DFT results

Formula, Symmetry, System, observed, Theory, Static dielectric constant
Mg₂TeO₅, Cmcm, -, -, r2SCAN meta-GGA, 9.6
NaCa₂AlS₄, I4̄2m, -, -, DFT (PBEsol), 9.3
NaLiAg₂HfS₄, P4̄2m, -, -, DFT (PBEsol), 6.7
GeHfN₂O, Cm, -, -, DFT (PBEsol), 7.6
ordered Al₀.₅Ga₀.₅P, Pmn2₁, -, -, r2SCAN meta-GGA, 10.1
KCuC₂, C2/m, -, -, r2SCAN meta-GGA, 6.2
LaScIn₂O₆, R3̄, under uniaxial strain of -1.6% in the [112̄0] direction, -, r2SCAN meta-GGA, 15.1
K₂LaYO₄, P2/m, -, -, DFT (PBEsol), 17.1
BeZnTe₂, P4̄m2, "+1.6% strain along [110], no Poisson relaxation", -, DFT (PBEsol), 10.2
Rb₂ZrCl₄Br₂, I4/mmm, with the lattice vectors of Rb₂TiCl₄Br₂, -, r2SCAN meta-GGA, 7.2
MgGeO₃, R32, -, "MgGeO3 (Pbca): static permittivity 6.8 (polycrystal, microwave dielectric measurement)", DFT (PBEsol), 11.4
SrTlO₆I, P312, -, -, r2SCAN meta-GGA, 11.1